Q: What does r2SCAN give for NbO (Pm-3m) (+2% biaxial strain in the (001) plane)?
A: The volume per atom is 13 Å³/atom.
Measurements on unstrained NbO (Pm-3m) find a volume of 12.44 Å³/atom (diffraction).

Task: estimate the PET-MAD-S 1.6+D3(BJ) (machine-learned potential) result for Cd2Cl6Zn (C2/m) ((010) biaxial strain, ε = +0.8%).
Answer: volume per atom 24 Å³/atom

Task: estimate the PBEsol result for AlB5N6 (R3) (at a pressure of 4 GPa).
Answer: volume per atom 7 Å³/atom

Q: What does r2SCAN give for MgCdZn2Si2O8 (C2)?
A: The volume per atom is 12 Å³/atom.

Q: What does PBE give for GeO4Si (P63)?
A: The volume per atom is 17 Å³/atom.

Task: estimate the rigid-ion Morse (force field) result for GeO8SiZr2 (Cmmm).
Answer: volume per atom 11 Å³/atom

Task: estimate the PET-OMat-S (machine-learned potential) result for As2Ga3InSb2 (Amm2).
Answer: volume per atom 28 Å³/atom

Task: estimate the MACE-MPA-0 (machine-learned potential) result for FeMnNiPd (Pmmm).
Answer: volume per atom 13 Å³/atom

Q: What does r2SCAN give for C3Nb2Ta (C2/m)?
A: The volume per atom is 11 Å³/atom.

Task: estimate the r2SCAN result for NiSi2Ti (P4/mmm).
Answer: volume per atom 13 Å³/atom

Task: estimate the MEAM (force field) result for L10 FeNi.
Answer: volume per atom 12 Å³/atom
Measurements on it find a volume of 11.49 Å³/atom (diffraction).

Task: estimate the r2SCAN result for diamond (C).
Answer: volume per atom 6 Å³/atom
When it is measured, the volume is 5.67 Å³/atom (303 K, diffraction).

Task: estimate the r2SCAN result for BrCl4Na5 (R-3m).
Answer: volume per atom 22 Å³/atom

Q: What does LAK give for KSrFe4As4 (C2/m)?
A: The volume per atom is 19 Å³/atom.

Q: What does r2SCAN give for N7NbTi6 (R-3m) (at a pressure of 3 GPa)?
A: The volume per atom is 10 Å³/atom.

Q: What does PW91 give for IrRu (P4/mmm)?
A: The volume per atom is 14 Å³/atom.

Q: What does MACE-MPA-0 (machine-learned potential) give for InGaPAs (P3m1)?
A: The volume per atom is 25 Å³/atom.

Q: What does PBEsol+D3 give for B1 ClCs?
A: The volume per atom is 41 Å³/atom.
In experiments on it, the volume is 43.24 Å³/atom (diffraction).

Task: estimate the r2SCAN result for O6PbSrTi2 (P4/mmm).
Answer: volume per atom 12 Å³/atom

Q: What does SevenNet-0+D3(BJ) (machine-learned potential) give for Cd4SeTe5Zn2 (Pmm2)?
A: The volume per atom is 31 Å³/atom.

Task: estimate the PBEsol result for INaO6Sr2 (Fm-3m).
Answer: volume per atom 13 Å³/atom

Q: What does SevenNet-0 (machine-learned potential) give for Cd2S2SeZn (P3m1) ([11-20] axis strained uniaxially by +2.4%)?
A: The volume per atom is 25 Å³/atom.

Q: What does MACE-MPA-0+D3(BJ) (machine-learned potential) give for monoclinic Ga2O3?
A: The volume per atom is 11 Å³/atom.
As measured, it has a volume of 10.44 Å³/atom (273 K, diffraction).

Task: estimate the rev-vdW-DF2 result for Re4S2SeTe5 (P3m1).
Answer: volume per atom 22 Å³/atom